Calculated properties

Se1 Te1 [P4/mmm, no. 123] / PBEsol / softest optical mode frequency at q = 0 (negative if unstable): 89.02 1/cm
CaFeOS [Cmcm] / MACE-MPA-0 (machine-learned potential) / softest optical mode frequency at q = 0 (negative if unstable): -101.7 1/cm
B2 Co1 Fe2 Ni1 [Cm, no. 8] / SevenNet-0 (machine-learned potential) / G_VRH: 86.51 GPa / modulus of elasticity (Hill average): 226.9 GPa
ordered Ga0.5Al0.5N [Cm, no. 8], -3.6% biaxial strain in the (100) plane / GLLB-SC / average electron effective mass: 0.27 m₀
LaB6 (lanthanum hexaboride) [Pm-3m, no. 221], +3% biaxial strain in the (001) plane, other dimensions held / vdW-DF-cx / near-Fermi-level density of states (DOS, window half-width ≈ 0.2 eV): 0.139 states/eV per atom
Al (aluminum) [Fm-3m, no. 225], started as fcc / PET-OMat-S (machine-learned potential) / G_VRH: 26.71 GPa / modulus of elasticity (Hill average): 71.72 GPa / elastic modulus C11: 104.4 GPa / elastic modulus C12: 61.81 GPa / elastic modulus C44: 31.09 GPa; vs measured: shear modulus 27.2 GPa (A1 (fcc), polycrystal), Young's modulus 70 GPa (fcc), C11 105.6 GPa (single crystal, 298 K), C12 62 GPa (fcc, single crystal, 298 K), C44 29 GPa (face-centred cubic, literature experiment)
spinel magnesium orthogermanate, -1% biaxial strain in the (110) plane / PBEsol / εs: 8.2
K1 Li1 N2 Zr1 [P-4m2, no. 115] / PET-OMat-S (machine-learned potential) / cell volume per atom: 17.9 Å3/atom
ordered Mg0.4Zn0.6O [R3m, no. 160], -3% uniaxial strain along [0001], other dimensions held / PBEsol+D3 / harmonic mean of the directional hole effective masses: 0.829 m₀ / total energy per atom referenced to zero strain: 7.106 meV/atom / uniaxial normal stress (compression negative): -6.467 GPa
Mo1 S4 V1 [P-6m2, no. 187], -1.2% biaxial strain in the (0001) plane / PBE+D3(BJ) / net magnetic moment μ: 0.12 μB per atom
calcite-type sodium nitrate, +0.75% biaxial strain in the (11-20) plane / PBE / cell volume per atom: 13.2 Å3/atom; vs measured: unstrained NaNO3 (R-3c): volume 12.48 Å³/atom (293 K, diffraction)
Ga1 N3 Sc1 Y1 [P3m1, no. 156] / AM05 / average electron effective mass: 0.35 m₀